L12 MnPt3 was studied in PBEsol, where its lowest optical phonon frequency at Γ (imaginary shown as negative) equals 124.8 cm-1.
Within vdW-DF-cx, rhombohedral Mg2Mn3AlTe8 (space group R-3m) is found to have a net spin moment of 0.8 Bohr magnetons per atom.
orthorhombic WMoN (space group Imma) (+4.5% shear strain between [100] and [001]) was studied in PBEsol, where its average nearest-neighbor distance ⟨dNN⟩ equals 2.102 angstrom, its shortest bond length from W to its first coordination sphere equals 2.098 angstrom and its longest center-to-vertex distance in the W coordination polyhedron equals 2.115 angstrom.
lithium niobate-type zinc metagermanate was studied in GLLB-SC, where its directionally averaged hole effective mass (harmonic mean) equals 3.155 mₑ.
tetragonal SnWO5 (space group I4mm) was studied in r2SCAN (remark: without LO-TO splitting), where its top zone-centre optical mode equals 1040 cm-1.
trigonal PbCdS2 (space group P3m1) was studied in SevenNet-l3i5 (machine-learned potential), where its atomic volume equals 31 Å3/atom.
Within PBEsol, w-boron nitride is found to have a theoretical minimum direct band gap of 8.137 eV. Experiment gives BN (hexagonal layered, P63/mmc) a smallest direct gap of 6.36 eV (film, 300 K, photocurrent excitation spectroscopy).
Within HSE06@PBE, Ga4Al4P3As5 (space group Pm) (-0.8% uniaxial strain along [010]) is found to have a theoretical E_gap of 1.9 eV.
Within LDA, pentlandite nonacobalt octasulfide is found to have a density of states within about 0.4 eV of the Fermi energy of 0.412 states/eV per atom.
rhombohedral Co3Pd2Ni2 (space group R3m) (-1.6% biaxial strain in the (0001) plane) was studied in PBE, where its net spin moment equals 1.0 Bohr magnetons per atom.
α-cristobalite silica (space group P41212) (+1.2% biaxial strain in the (001) plane) was studied in CHGNet 0.3.0 (machine-learned potential), where its atomic volume equals 16 Å3/atom. Experiment gives unstrained SiO2 (P41212) a volume of 14.35 Å³/atom (diffraction).
Within MEAM (force field), rhombohedral CSi3 (space group R3m) (-2.4% biaxial strain in the (0001) plane) (remark: doubtful: it relaxed to a cell whose proportions differ from the given one's by over 8%) is found to have an energy difference ΔE with respect to the unstrained lattice of 13.90 meV per atom and a mean in-plane stress σ∥ (positive = tensile) of -6.266 GPa.
Pb2HgSeTe2 (space group P3m1) was studied in PBE, where its theoretical E_gap equals 0.7 eV.
Within BLYP, rhombohedral Pb2SSe (space group R-3m) (started as R-3m) is found to have an atomic volume of 31 Å3/atom.
Within optB88-vdW, α-AgF2 (space group Pbca) (+1% biaxial strain in the (001) plane) is found to have a mean in-plane stress σ∥ (positive = tensile) of 1.301 GPa.
wurtzite cadmium sulfide (on the lattice of HgS) was studied in LDA, where its directionally averaged hole effective mass (harmonic mean) equals 0.275 mₑ. In the lab, unstrained CdS (P63mc) shows a hole mass of 0.8 m_e (300 K).